DFT results

DFT-HSE06 gives KNaOsO$_4$ (I$\bar{4}$, No. 82) a volume of 20 A^3/atom.
DFT-PBEsol gives Ga$_3$Al$_2$AsSb$_4$ (R3m, No. 160) ([0001] axis strained uniaxially by -1.6%) a volume of 27 A^3/atom.
DFT-PBEsol gives SrRu$_2$P$_2$ (Fmmm, No. 69) a volume of 18 A^3/atom.
DFT-PBEsol gives cadmium selenide (CdSe) (R3m, No. 160) a volume of 28 A^3/atom. Measurements on CdSe (P63mc) find a volume of 28.05 Å³/atom (diffraction).
r2SCAN+SOC gives CsSnFBr2 (P21/m) (at 1.5 GPa) a volume of 29 A^3/atom.
DFT-PBEsol predicts that Mg$_2$NbN$_3$ (C2/c, No. 15) has a volume of 12 A^3/atom.
DFT-r2SCAN gives HgZn$_4$Te$_5$ (I$\bar{4}$m2, No. 119) (external pressure of 4 GPa) a volume of 28 A^3/atom.
DFT-HSE06 gives TaSnSe$_2$ (P$\bar{6}$m2, No. 187) ([1$\bar{1}$00] axis strained uniaxially by -1.5%) a volume of 23 A^3/atom.
optPBE-vdW gives SiSbSe3 (R-3) a volume of 28 A^3/atom.
DFT-PBEsol predicts that Al$_2$BPAs$_2$ (P3m1, No. 156) ((0001)-plane biaxial strain: -1%) has a volume of 19 A^3/atom.
MACE-MPA-0+D3(BJ) (machine-learned potential) predicts that In$_2$GaAlAs$_4$ (Cm, No. 8) has a volume of 26 A^3/atom.
rVV10 predicts that BaSrGe$_4$P$_4$ (P2/m, No. 10) has a volume of 24 A^3/atom.
SevenNet-0 (machine-learned potential) predicts that Sr$_2$CuO$_4$ (I4/mmm, No. 139) has a volume of 14 A^3/atom.
DFT-PBEsol predicts that Ca2La4Sn2ON (I4/mmm) has a volume of 24 A^3/atom.
DFT-HSE06 gives Pb$_4$Se$_3$Te (R3m, No. 160) a volume of 40 A^3/atom.
r2SCAN+D3(BJ) gives SnBrI3 (P21) a volume of 45 A^3/atom.
PET-OMat-S (machine-learned potential) predicts that Ti$_2$W$_2$Ru (I4/mmm, No. 139) has a volume of 16 A^3/atom.
DFT-r2SCAN gives GaAl$_4$N$_5$ (Imm2, No. 44) a volume of 11 A^3/atom.
DFT-PBEsol gives sodium hexafluorozirconate (Na$_2$ZrF$_6$) (P$\bar{6}$2m, No. 189) a volume of 11 A^3/atom. Experiment gives Na2ZrF6 (P21/c) a volume of 13.34 Å³/atom (diffraction).
PET-OMAD-S (machine-learned potential) gives Pb$_2$Ge$_3$C (Cm, No. 8) a volume of 24 A^3/atom.
rev-vdW-DF2 predicts that Co2GaGe (Fm-3m) (+4.5% biaxial strain in the (001) plane) has a volume of 12 A^3/atom.
vdW-DF3-opt1 gives HfTiBS (R3m, No. 160) a volume of 14 A^3/atom.
DFT-r2SCAN predicts that rutile-type zirconia (external pressure of 2 GPa) has a volume of 13 A^3/atom. In the lab, ZrO2 (P21/c) at ambient pressure shows a volume of 11.72 Å³/atom (diffraction).
DFT-HSE06 gives SrNiRuGe2 (F222) a volume of 18 A^3/atom.